Simulation summary

At the DFT-LDA level, WZ InP shows a Hill-averaged shear modulus GH of 33.94 GPa, a VRH-averaged elastic modulus E of 87.95 GPa, a single-crystal elastic constant C11 of 120.8 GPa, a single-crystal elastic constant C12 of 52.70 GPa and a single-crystal elastic constant C13 of 39.57 GPa. Experiment gives InP (F-43m) a shear modulus of 34.3 GPa (isotropic average of measured elastic constants) and a Young's modulus of 89 GPa.
At the SevenNet-0 (machine-learned potential) level, Zn2SSe (P3m1, No. 156) (-1% [11-20] uniaxial strain) shows a lowest q = 0 optical phonon frequency ν_opt (minus sign if imaginary) of 67.18 1/cm.
According to DFT (PBEsol), CdZnGe2O6 (R3) has a single-crystal elastic constant C33 of 201.6 GPa, a single-crystal elastic constant C44 of 25.39 GPa, a Poisson's ratio (Hill) of 0.351, a polycrystalline longitudinal sound velocity of 5.876 km s⁻¹, a transverse elastic wave velocity in the polycrystal of 2.813 km s⁻¹ and a Debye temperature from elastic constants of 427.7 K.
According to GFN1-xTB (tight binding), hcp Pd (biaxial ε∥ = -1%, (10-10) plane) (remark: without LO-TO splitting) has a highest Γ-point phonon frequency of 185 1/cm.
At the WC level, InGaO2 (indium gallium oxide) (P63/mmc, No. 194) shows a theoretical bandgap energy of 0.00 eV.
According to revPBE, BaSrIrO4 (I4mm) (+3% shear strain between [100] and [001]) has a near-Fermi-level density of states (DOS, window half-width ≈ 0.2 eV) of 0.531 states/eV per atom.
At the DFT (PBEsol) level, Y6ScAlN8 (yttrium scandium aluminum nitride) (C2/m, No. 12) (biaxial ε∥ = -1%, (001) plane) shows an atomic volume of 13.0 Å³/atom.
According to DFT (PBE), WNbSi4 (tungsten niobium silicide) (Cmmm, No. 65) has a near-Fermi-level density of states (DOS, window half-width ≈ 0.2 eV) of 0.261 states/eV per atom.
At the DFT (PBEsol) level, Sr2ScNbO6 (I4/m) (+3% uniaxial strain along [100]) shows an atomic volume of 13.1 Å³/atom.
At the MS2 level, CaF2-type PtAl2 shows a near-Fermi-level density of states (DOS, window half-width ≈ 0.2 eV) of 0.389 states/eV per atom and a mean magnitude of the group velocity on the Fermi surface of 10.06 10⁵ m/s.
At the PBE+D3(BJ) level, AlBNAs (R3m, No. 160) (fixed AlBNP cell) (remark: doubtful: the gap is so narrow that the bands may be crossed or inverted) shows a theoretical smallest direct gap of 1.042 eV.
According to DFT-LDA, Al3As2Sb (I-4m2, No. 119) has a harmonic mean of the directional hole effective masses of 0.219 m0, a Hill-averaged shear modulus GH of 38.42 GPa, a VRH-averaged elastic modulus E of 96.82 GPa, a single-crystal elastic constant C11 of 126.3 GPa and a single-crystal elastic constant C12 of 26.58 GPa.